MACE-MPA-0 (machine-learned potential) run on SnTiFe2H2 (space group Amm2) (remark: without LO-TO splitting) finished: highest Γ-point phonon frequency = 1518 cm-1
PBE+D3(BJ) run on W2S3Te (space group No. 26), -3.6% uniaxial deformation along [100], cell otherwise fixed (remark: without LO-TO splitting) finished: highest Γ-point phonon frequency = 420 cm-1
DFT (LDA) run on SnGeSi6 (space group No. 111) (remark: without LO-TO splitting) finished: highest Γ-point phonon frequency = 471 cm-1
DFT (r2SCAN) run on theta-CuGa2 (space group P4/mmm), -2.25% biaxial strain in the (001) plane, other dimensions held (remark: without LO-TO splitting) finished: highest Γ-point phonon frequency = 262 cm-1
PET-OMat-S (machine-learned potential) run on YbC6 (space group No. 194), -2.25% isotropic strain within the (0001) plane (remark: without LO-TO splitting) finished: highest Γ-point phonon frequency = 1612 cm-1 [experiment: unstrained YbC6 (stage-1 graphite intercalation compound, P63/mmc): highest zone-centre phonon 1515 cm⁻¹ (300 K, micro-Raman)]
DFT (LDA) run on WVN2 (space group No. 156) (remark: without LO-TO splitting) finished: highest Γ-point phonon frequency = 767 cm-1
DFT (r2SCAN) run on GaScN2 (space group No. 156), lattice parameters set to GaAlN2 values (remark: without LO-TO splitting) finished: highest Γ-point phonon frequency = 781 cm-1
PET-OMAD-S (machine-learned potential) run on W6Ag (space group No. 69) (remark: without LO-TO splitting) finished: highest Γ-point phonon frequency = 206 cm-1
DFT-PBEsol run on Zr5Al2C3 (space group No. 166) (remark: without LO-TO splitting) finished: highest Γ-point phonon frequency = 602 cm-1
DFT-PBE run on TiSiO4 (space group No. 109) (remark: without LO-TO splitting) finished: highest Γ-point phonon frequency = 849 cm-1
DFT (LDA) run on PbGe (space group No. 216), lattice parameters set to SnGe values (remark: without LO-TO splitting) finished: highest Γ-point phonon frequency = 211 cm-1
DFT-PBEsol run on CoCuAl2 (space group No. 10) (remark: without LO-TO splitting) finished: highest Γ-point phonon frequency = 420 cm-1